Simulation summary

r2SCAN predicts that SnTiPb2O6 (P4/mmm) has a hole mass (harmonic mean over directions) of 0.516 m_e.

rSCAN gives B1 BaTe (uniaxial strain ε = +1.2% along [001]) a theoretical band gap of 1.8 eV.

r2SCAN predicts that Ga2Al3BAs6 (P3m1) (+2.25% shear strain between [11-20] and [1-100]) has a theoretical smallest direct gap of 0.210 eV.

SevenNet-l3i5 (machine-learned potential) predicts that RuNiSi4 (R-3m) has a volume of 14 Å³ per atom.

PBEsol gives GaFeMo (I4mm) (remark: doubtful) a lattice constant a of 2.836 Å, a lattice constant c of 9.667 Å, a density of 9.463 g/cm³, a mean distance to the nearest neighbour of 2.495 Å, a shortest distance from Ga to its first shell of neighbours of 2.477 Å and a longest distance from Ga to its first shell of neighbours of 2.998 Å.

WC predicts that FeRuS4 (P2/m) has a shear modulus (Hill average) of 122.6 GPa, a Young's modulus (Hill average) of 297.8 GPa, a Poisson's ratio (Hill average) of 0.215, a longitudinal speed of sound in a polycrystal of 7.810 km/s and a transverse speed of sound in a polycrystal of 4.707 km/s.

r2SCAN predicts that MnNaSi2O6 pyroxene has a magnetic moment of 0.4 μB per atom.

r2SCAN gives PtRuGeSi (P21) a volume of 14 Å³ per atom.

PBEsol predicts that LaIn3 (Pm-3m) has a density of states within about 0.2 eV of the Fermi level of 0.525 states/eV per atom, a shear modulus (Hill average) of 32.88 GPa, a Young's modulus (Hill average) of 83.09 GPa, an elastic constant C11 of 97.41 GPa, an elastic constant C12 of 39.17 GPa and an elastic constant C44 of 35.65 GPa.

LAK predicts that ScPb2NbO6 (Amm2) has an electron effective mass of 1.12 electron masses.

r2SCAN predicts that SnHfSi2O8 (I-4m2) has a hole mass (harmonic mean over directions) of 2.274 m_e.

HSE06@PBE gives ordered Ga0.5Al0.5N (P3m1) (under biaxial strain of -2% in the (0001) plane) a theoretical band gap of 3.9 eV.

PET-OMAD-S (machine-learned potential) gives WSeTe (Pnma) (remark: doubtful: it includes the strain energy of another functional's geometry) an energy relative to the Pnnm order of 2.031 meV/atom.

Measurements on unstrained MoTe2 (P63/mmc) find a smallest direct gap of 1.03 eV (room-temperature photoluminescence). HSE06@PBE gives 2H-MoTe2 (P63/mmc) (uniaxial strain ε = +2% along [11-20]) a theoretical smallest direct gap of 1.329 eV.

r2SCAN predicts that a sheet of GeAsSe (+3% biaxial strain in its plane) has an electron affinity of 4.0 eV.

PBE gives ordered Ca3Si0.5Ge0.5O (Imm2) (uniaxial strain ε = +1.6% along [100]) a lattice constant a of 6.794 Å, a lattice constant b of 9.437 Å, a lattice constant c of 6.698 Å, a density of 2.886 g/cm³, a mean distance to the nearest neighbour of 2.523 Å and a shortest distance from Ge to its first shell of neighbours of 3.074 Å.